compound	space group	case	method	remark	me* [m₀]	lab value
YSc3In3N7	No. 160	-	PBEsol	-	0.48	-
WMoTe4	No. 187	-	LDA	-	0.46	-
27R-SiC	R3m	+3% biaxial strain in the (0001) plane, other dimensions held	LDA	-	0.37	unstrained SiC (phase not stated): electron mass = 0.6 m_e
Al2B3N3P2	No. 8	-	PBE	-	0.46	-
HfZr2TiO8	No. 121	ε_[110] = +0.5%, uniaxial	PBEsol	doubtful	2.90	-
Cd5ZnS6	No. 146	-2% equibiaxial strain in (0001)	PBE+D3(BJ)	-	0.14	-
MgZnSe2	P3m1	+2.25% uniaxial strain along [11-20]	RPBE+D3	-	0.14	-
NaN3	No. 12	pressure: 4.5 GPa	PBEsol	doubtful	1.10	-
NaInO2	No. 166	(0001) biaxial strain, ε∥ = +2.4%, ε⊥ = 0	PBEsol	-	0.26	-
YScLa2O6	P21/c	-	revTPSS	-	1.49	-
SnSi4Ge5	No. 8	ε_[001] = +2.4%, uniaxial	GFN1-xTB (tight binding)	doubtful: the gap is so narrow that the bands may be inverted	0.34	-
LuInAl2O6	Cm	-	PBEsol	-	0.34	-
InGa3P4	No. 156	-	WC	-	0.15	-
double perovskite Na2LiAlH6	-	-	r2SCAN	-	0.53	-
Zr3HfO8	No. 25	ε_[100] = +1.5%, uniaxial	WC	-	0.77	-
BaPbAsBr	No. 25	-	TPSS	-	0.68	-
Ge3Si3N8	P-6	-2% biaxial strain in the (0001) plane	PBEsol	-	0.39	-
Ba2SrHf3O9	No. 65	-	PBEsol	-	0.46	-
AlSc2N3	P-3m1	-	LDA	-	0.30	-
LuScSi2S7	No. 5	pressure: 8 GPa	PW91	-	0.71	-
Pb2SnI6	No. 156	-	LDA	-	0.32	-
WMo3S7Te	No. 156	-	PBE+D3(BJ)	-	0.73	-
Zr3Si3N8	R3	-4.5% biaxial strain in the (0001) plane, other dimensions held	TPSS	-	1.19	-
CdMg2ZnS3Se	No. 8	-	r2SCAN	-	0.22	-
10H-ZnS	P63mc	-1.5% uniaxial strain along [11-20], other dimensions held	r2SCAN	-	0.20	unstrained ZnS (F-43m): electron mass = 0.2 m_e (infrared cyclotron resonance in pulsed fields)
Cr2O3	No. 167	+2% equibiaxial strain in (10-10)	PBEsol	-	1.63	-
rhombohedral BaTiO3	-	-1.6% equibiaxial strain in (10-10)	SCAN	-	0.88	unstrained BaTiO3 (phase not stated): electron mass = 10 m_e (smallest effective mass, slightly oxygen-deficient)
LaYO3	P3m1	-	PBEsol	-	0.97	-
Ta2O5	No. 65	-	r2SCAN	doubtful	0.43	-
In2Al3P3As2	No. 160	(0001) biaxial strain, ε∥ = +2.4%, ε⊥ = 0	SCAN	-	0.11	-
GeSi2O6	No. 21	+3% equibiaxial strain in (001)	r2SCAN	doubtful: the differences between the cells may be largely numerical noise or rounding	0.52	-
cubic BaSnO3	Pm-3m	+1% uniaxial strain along [001]	LDA	-	0.14	BaSnO3 (cubic perovskite, Pm-3m): electron mass = 0.36 m_e (film, 7.6e+20 carriers per cm³, degenerate n-type, raised by nonparabolicity)